Formula, Space group, Case, Functional, Remark, Computed smallest direct gap [eV], experiment
germanium carbide, P63/mmc, -, PBE0, -, 1.873, -
Ga2AlN3, P3m1, +1.5% biaxial strain parallel to (0001), GGA-PBE, -, 2.105, "Ga2AlN3 (alloy, P63mc): band gap 4.09 eV (film, photoluminescence peak)"
Ga2Al2SiO8, Cm, -0.75% biaxial strain parallel to (001), LDA, -, 3.460, -
Pb3S2Se, I4/mmm, +0.8% biaxial strain parallel to (001), GLLB-SC, -, 1.202, -
manganese aluminate spinel, Fd-3m, -, GGA-PBEsol, -, 2.339, -
Hg6Si2O7, C2/m, [100] axis strained uniaxially by +1.6%, HSE06@PBE, -, 2.419, -
ordered Mg0.5Zn0.5S0.5Se0.5, P3m1, -, HSE06@PBE, -, 3.057, -
ordered In0.25Ga0.75Se, P3m1, -, PBE+D3(BJ), -, 0.559, -
H2HfMoO6, R-3, -, GW (G0W0@PBEsol), -, 2.946, -
LiBiSeTe, Pmn21, -, PBE0@PBE, -, 2.114, -
GaS, -, "sheet, +1.6% uniaxial strain in its plane, at right angles to a shortest lattice vector", HSE06@PBE, -, 3.248, -
PtSe2, -, "sheet, +1.2% uniaxial strain in its plane, at right angles to a shortest lattice vector", GGA-PBEsol, -, 1.491, -
R-niobium pentoxide, -, [100] axis strained uniaxially by +2%, HSE06@PBE, -, 4.715, "unstrained Nb2O5 (orthorhombic, Pbam): band gap 3.5 eV"
Cd2SnZnO4, Amm2, under 6 GPa, HSE06@PBE, -, 2.318, -
ordered Mg0.75Zn0.25O, Pm-3m, [111] axis strained uniaxially by -3%, HSE06@PBE, -, 4.855, -
Pb2ZrHfSe6, Cm, -, GW (G0W0@PBE), -, 2.157, -
YLaSi2O7, C2, -, PBE0@PBE, -, 7.539, -
cesium peroxide, Immm, -, WC, -, 1.878, -
NaLiTa2O6, R3, -3% biaxial strain in the (10-10) plane, HSE06@PBE, -, 5.235, -
YAlN2, P4/mmm, -, PW91, -, 0.382, -
vacancy-ordered double perovskite cesium platinum iodide, -, +1.6% biaxial strain parallel to (111), HSE06@PBE, -, 1.359, "unstrained Cs2PtI6 (Fm-3m): optical gap 1.3 eV (powder, UV-vis-NIR with integrating sphere)"
ordered WS0.25Se1.5Te0.25, Cm, -, HSE06@PBE, -, 1.669, -
HfPtSe2Te2, -, sheet, HSE, -, 1.200, -
InGa2PAs2, P3m1, -, HSE, -, 0.625, -
B4N3P, R-3m, [1-100]–[11-20] shear strain: +1.5%, HSE06@PBE, -, 3.904, -
Ga3Al3NP5, Cm, [010] axis strained uniaxially by +2%, GGA-PBEsol, doubtful: the gap is so narrow that the bands may be crossed or inverted, 0.064, -
ordered Ga0.25Al0.75N, P-4m2, -1.2% biaxial strain parallel to (110), TASK, -, 4.589, "Ga0.25Al0.75N (alloy, wurtzite, P63mc): band gap 5.25 eV (film, 300 K, deep-UV photoluminescence)"
ordered Ge1.5Si1.5N4, Imm2, -1% biaxial strain parallel to (001), GGA-PBE, -, 2.134, -
ordered AlP0.5As0.25Sb0.25, P-42m, [110] axis strained uniaxially by -1.2%, B3PW91, -, 1.600, -
ordered In0.5Ga0.375Al0.125N, Pm, -, PBE0@PBE, -, 2.040, -
Sn3CO8, C2, -, r²SCAN, -, 2.512, -
W2MoS4Se2, -, "sheet, in-plane εxx = εyy = +4%", HSE06@PBE, -, 1.857, -